Simulation summary

r2SCAN gives hexagonal close-packed Ru a shear modulus of a randomly oriented polycrystal of 209 GPa, a Young's modulus (isotropic average) of 520 GPa, a polycrystalline Poisson's ratio ν of 0.245, an elastic stiffness c11 of 610 GPa, an elastic stiffness c12 of 200 GPa and an elastic stiffness c13 of 188 GPa. In experiments on it, the shear modulus is 173 GPa (hcp), the Young's modulus is 411.88 GPa, the Poisson's ratio is 0.25 (hcp), the C11 is 576.3 GPa (hexagonal, single crystal, 293 K, ultrasonic), the C12 is 187.2 GPa and the C13 is 168.2 GPa (hcp, single crystal, 298 K, adiabatic). r2SCAN gives Sn$_2$ZnSr$_2$OS$_6$ (space group P$\bar{4}$2$_1$m) a lattice constant a of 9.702 Å and a c of 6.367 Å. Measurements on it find a = 9.664, c = 6.33 Å (tetragonal). r2SCAN0 predicts that AgSbO$_3$ (space group Fd$\bar{3}$m) has a V/N of 13.3 Å³ per atom. Experiment gives it a volume of 13.44 Å³/atom (298 K, diffraction). PBE0 gives rhombohedral Bi (space group R-3m) an elastic stiffness c33 of 27.9 GPa, an elastic stiffness c44 of 16.1 GPa and an elastic stiffness c66 of 25.4 GPa. Experimentally, it has a C33 of 38.1 GPa (single crystal, 301 K, adiabatic), a C44 of 11.5 GPa (α-As type) and a C66 of 19.4 GPa (at 290 K, by ultrasonic pulse echo overlap, on a single crystal).